Crystal  Symmetry  System  Method  Remark  Result  expt.
CaLi2  -  (10-10) film, about 11 Å thick, with Ba for the outermost Ca  BLYP  -  calculated electronic band gap 0.00 eV  -
CoAl  C2/m  (0 0 1) surface plane, 15.5 Å film  r2SCAN  doubtful: it includes the strain energy of another functional's geometry  surface energy 2.01 J/m²  -
CdI2-type HfSe₂  -  2D slab, 1 layer  HSE06@PBE  -  IP 5.91 eV  -
ScGa₂AlN₄  P2/m  -  PBEsol  -  Debye temperature (elastic) 751.2 K  -
Pb₂SSe  Pmn2₁  (1 0 0) surface plane, 4.3 Å film  HSEsol  -  calculated electronic band gap 2.25 eV  bulk PbS0.5Se0.5 (alloy, Fm-3m): band gap = 0.33 eV (300 K)
Ge₅C  P1̄  neutral point defect v_{C}, 24-atom cell  PBE  -  density of states within about 0.4 eV of the Fermi energy 0.195 states/eV per atom  -
MgCdZnO₃  P1  point defect Br_{O} (next to 1 Cd and 3 Mg), 1 in 12  WC  -  calculated largest energy gap near the Fermi level 0.618 eV; calculated ε(lowest unoccupied) − ε(highest occupied) 0.000 eV  -
Ag3Sn  -  (100) film, about 7 Å thick, with Au for the outermost Ag  PBEsol  -  avg. NN distance rNN 2.890 Å; thickness t measured between outermost atomic centres 5.160 Å; distance from a substituent to the closest unsubstituted atom of the slab 2.895 Å  -
Hf₂Ti₂AlN₃  P6₃/mmc  -  r2SCAN+rVV10  -  density of states within about 0.4 eV of the Fermi energy 0.265 states/eV per atom  -
BeCd₄Se₂Te₃  Cm  (0 1 0) surface plane, 4.3 Å film  HSE06@PBE  -  calculated minimum vertical band gap 2.858 eV  -
TaNbC₂  P6̄m2  -  r2SCAN  -  density of states within about 0.4 eV of the Fermi energy 0.720 states/eV per atom  -
Ti5AlI2  I4/mmm  sheet, 2 layers  PBE+D3(BJ)  -  energy of cleavage 0.44 J/m²  -
CoPtGeSi  Pm  point defect Ga_{Si} (site 1 of 2), 12.5% Ga  r2SCAN  -  density of states within about 0.4 eV of the Fermi energy 0.264 states/eV per atom  -
GeSi3C3Sn  Cm  -  PBEsol  -  formation enthalpy 0.30 eV per atom  -
ReSTe  P6₃mc  2D slab, 2 layers  LDA (VWN)  -  calculated electronic band gap 0.00 eV  -
β-BaFe₂S₄  I4/m  neutral point defect Baᵢ, 28-atom cell  WC  -  net spin magnetic moment per cell 0.000 μ_B; largest atomic spin magnetic moment 2.617 μ_B  -
HfC  -  thin film exposing the (001) face, about 12 Å thick, with W for the outermost Hf  r2SCAN  -  density of states within about 0.2 eV of the Fermi energy 0.501 states/eV per atom  -
Li₃Cl₂Br  P3m1  point defect Se_{Br} (site 1 of 2), 12.5% Se  PBE  -  lattice parameter a 3.999 Å; length of lattice vector c 19.57 Å; average nearest-neighbor distance at the 4-coordinate dopant site 2.572 Å; volumetric strain based on volume per atom -0.040 %  -
Ga3PAsSb  P3m1  -  PBEsol  -  formation enthalpy -0.22 eV per atom  -
Au5Sb  R32  Si substituting for Sb, 1 in 4  SCAN  doubtful: it includes the strain energy of another functional's geometry  energy of substitution -0.34 eV  -
Al₄P₃As  Amm2  point defect C_{P} (site 2 of 2), 1 in 18  r2SCAN  -  lattice parameter a 3.878 Å; lattice constant b 7.755 Å; length of lattice vector c 10.98 Å; average nearest-neighbor distance at the 4-coordinate dopant site 2.003 Å; volumetric strain based on volume per atom -2.206 %  -
W₂MoGe₃Si₃  Cm  -  PBEsol  doubtful: it includes the strain energy of another functional's geometry  formation enthalpy -0.25 eV per atom  -
Nb₂AsP  Imm2  (0 1 0) surface plane, 6.8 Å film  PET-OMat-S (machine-learned potential)  -  surface energy 2.31 J/m²  -
Mg₂ScTa  Pmm2  -  SCAN  -  density of states within about 0.4 eV of the Fermi energy 0.907 states/eV per atom  -
In₅SiGa₂Te₂Se₆  Cm  middle pair  r2SCAN+D3(BJ)  doubtful: the cell, or its vacuum, may be too small for this result  pairwise interaction energy ΔE_int (positive = repulsive) -0.296 eV  -
In  Im-3m  (111) surface, 6.4 Å film  LDA  -  electron work function 4.21 eV  In (tetragonal, I4/mmm): work function = 4.12 eV
GeS₂  I4̄2d  neutral point defect S_{Ge}, 24-atom cell, Ge-rich  PET-OMat-S (machine-learned potential)  -  E_f 3.74 eV  -
HfTiO4  P-421m  (100) surface, 4.8 Å film  SevenNet-0 (machine-learned potential)  -  surface energy 0.84 J/m²  -
GeSi₂N₄  Pm  point defect S_{N} (site 5 of 8), 6.25% S  optB88-vdW  -  calculated largest energy gap near the Fermi level 2.199 eV; calculated ε(lowest unoccupied) − ε(highest occupied) 0.000 eV  -
InGa₅N₆  P3m1  point defect C_{N} (site 1 of 6), 1 in 18  SevenNet-0 (machine-learned potential)  -  energy of substitution 2.67 eV  -
MoN  P31c  -  LDA  -  density of states within about 0.4 eV of the Fermi energy 0.396 states/eV per atom  -
TaTiO₄  Cmmm  (0 1 0) surface plane, 6.8 Å film  PBE  -  largest atomic spin magnetic moment 0.553 μ_B  -